Simulation summary

Crystal	Space group	System	Functional	Remark	Result	measured
FeCoNi₂	No. 47	-	PBEsol	-	spin polarization near the Fermi level -64.08 %; maximum atom-resolved spin moment 2.617 μB	-
ordered Zr₀.₅Ti₀.₅Si	No. 11	-	PBE	-	average of the 7 shortest interatomic distances from the Zr site 2.739 angstrom	-
Ta2O5	Pmmn	+2% biaxial strain in the (100) plane	CHGNet 0.3.0+D3(BJ) (machine-learned potential)	-	strain energy per atom 10.24 meV/atom; ⟨σ∥⟩ (tension positive) 5.226 GPa	-
Bi	No. 51	started as P2/m	PBEsol	-	computed bandgap 0.00 eV	Bi (phase not stated): band gap 0.8 eV (monolayer, planar honeycomb bonded to SiC(0001), topologically nontrivial gap)
TaN	No. 194	-	PBE	-	formation energy per atom -0.92 eV atom⁻¹	TaN (hexagonal): formation enthalpy -251 kJ/mol, or -1.3 eV/atom (298 K)
CaAl₂HfO₆	No. 155	at 5 GPa	r2SCAN	-	relative volume change -2.331 %	-
Zn₂GeSiN₄	No. 4	+4.5% biaxial strain in the (100) plane	PET-OMat-S (machine-learned potential)	-	strain energy per atom 47.95 meV/atom; ⟨σ∥⟩ (tension positive) 14.28 GPa	-
NbWSi₂	No. 47	at 3 GPa	revPBE	-	mean atomic volume 15.2 Å³/atom	-
SbNbO₄	No. 14	started as P21/c	r2SCAN	-	shortest Nb nearest-neighbor distance 1.797 angstrom	-
Pb₃Ti₂S₇	No. 139	-	PET-OMat-S (machine-learned potential)	-	mean atomic volume 22.9 Å³/atom	-
Ga2AlN3	P3m1	-0.75% biaxial strain in the (0001) plane	HSE06@PBE	-	computed bandgap 3.73 eV	Ga2AlN3 (alloy, P63mc): band gap 4.09 eV (film, photoluminescence peak)
K₂Si₂O₅	No. 88	-	PBEsol	-	mean atomic volume 16.4 Å³/atom	K2Si2O5 (Cc): volume 15.15 Å³/atom (150 K, diffraction)
CaPd₅	No. 191	+2.25% shear strain between [11-20] and [0001]	rVV10	-	density of states within about 0.2 eV of the Fermi energy 0.943 states/eV per atom; strain energy per atom 1.384 meV/atom; shear stress 1.044 GPa	-
HfNbTi₂O₈	No. 35	-	PET-OMat-S (machine-learned potential)	without LO-TO splitting	highest optical phonon frequency at Γ 730 cm⁻¹	-
AlBNAs	No. 187	+1% uniaxial strain along [11-20]	PET-OMat-S+D3(BJ) (machine-learned potential)	-	strain energy per atom 1.515 meV/atom; longitudinal stress in uniaxial tension (+) or compression (−) 3.255 GPa	-
WMoS₃Se	No. 156	+3% biaxial strain in the (0001) plane	MACE-MPA-0+D3(BJ) (machine-learned potential)	-	strain energy per atom 27.88 meV/atom; ⟨σ∥⟩ (tension positive) 7.608 GPa	-
PdCo₂Ni	No. 11	+1% biaxial strain in the (100) plane	EAM (force field)	-	strain energy per atom 1.895 meV/atom; ⟨σ∥⟩ (tension positive) 2.479 GPa	-
ScBi₂FeO₆	No. 146	+2% biaxial strain in the (0001) plane	PBE	-	mean atomic volume 14.0 Å³/atom	-
delafossite CuGaO₂	-	-	PBEsol	-	electron effective mass m* 0.47 m_e	-
CsScMo2O8	P-3m1	+1% uniaxial strain along [1-100]	r2SCAN	-	computed bandgap 4.12 eV	-
La2CoTiO6	Fm-3m	-	rVV10+U	-	density of states within about 0.2 eV of the Fermi energy 0.207 states/eV per atom; spin polarization near the Fermi level 99.95 %; maximum atom-resolved spin moment 0.933 μB	La2CoTiO6 (P21/c): ordered moment 2.88 μB (for Co, 1.5 K, neutron powder diffraction)
CaMgGe	No. 216	-	LDA	-	mean atomic volume 24.1 Å³/atom	-
ScN	No. 194	at 10 GPa	PBEsol	-	lowest optical phonon frequency at Γ (imaginary shown as negative) 281.5 cm⁻¹	-
H₄MgO₂BrCl	No. 8	on the lattice of H4MnO2BrCl	PBE+U	-	computed bandgap 4.30 eV	-
Be₃GaPBi₂	No. 187	-	PBE	-	density of states within about 0.2 eV of the Fermi energy 0.262 states/eV per atom	-
ScYAl2O6	P-3m1	at 10 GPa	PBE	-	harmonic mean of the directional hole effective masses 1.166 m_e	-
AuCu2Pt	F-43m	-	EAM (force field)	-	c11 119.1 GPa; c12 152.9 GPa; c44 66.18 GPa	-
Sr₂TiSnO₆	No. 87	+0.75% uniaxial strain along [001]	LDA	-	electron effective mass m* 0.57 m_e	-
Mg₅Zn₂O₇	No. 166	-	SevenNet-l3i5 (machine-learned potential)	without LO-TO splitting	highest optical phonon frequency at Γ 607 cm⁻¹	-
CdI₂	-	free-standing 2D crystal	r2SCAN	-	IP 6.70 eV	-
Ge₂ZrTiO₆	No. 99	-	LDA	-	formation energy per atom -2.54 eV atom⁻¹	-
TiSiO4	P63	-	PBEsol	doubtful	harmonic mean of the directional hole effective masses 1.780 m_e	-